DFT results

FeRh2O4 (I4_1/amd); r2SCAN+U; bulk modulus 196 GPa
CuPd3O4 (Pmna); r2SCAN+U; bulk modulus 177 GPa
samarium disulfide (SmS2) (C2/m); r²SCAN; bulk modulus 74 GPa
SnGe2I6 (R-3); r2SCAN+rVV10; bulk modulus 17 GPa
AgPdAl2O4 (R-3m); r²SCAN; bulk modulus 189 GPa
BIT (Bi4Ti3O12) (I-43d); r2SCAN+U; bulk modulus 43 GPa
MgAl2SiF12 (R-3); r²SCAN; bulk modulus 47 GPa
TiRe2Al (Fm-3m); GGA-PBEsol; bulk modulus 239 GPa
gallium monophosphide (GaP) (R3m); r²SCAN; bulk modulus 88 GPa [experiment: GaP (cubic, F-43m): bulk modulus 89 GPa]
Dy2WO6 (C2/c); r²SCAN; bulk modulus 134 GPa
cubic diamond (carbon); r²SCAN; bulk modulus 451 GPa [experiment: bulk modulus 446 GPa (diamond)]
Au2S (Pn-3m); r²SCAN; bulk modulus 78 GPa [experiment: bulk modulus 18.6 GPa (cubic cuprite-type, powder, 300 K, diamond-anvil cell synchrotron XRD)]
ScHf2N3 (Immm); GGA-PBEsol; bulk modulus 262 GPa
Sr2CaNb4O8Te (P21/m); r²SCAN; bulk modulus 121 GPa
KPbBi (Pnma); r2SCAN+rVV10; bulk modulus 14 GPa
Cs2AlOHF5 (P2_1/c); r2SCAN+rVV10; bulk modulus 34 GPa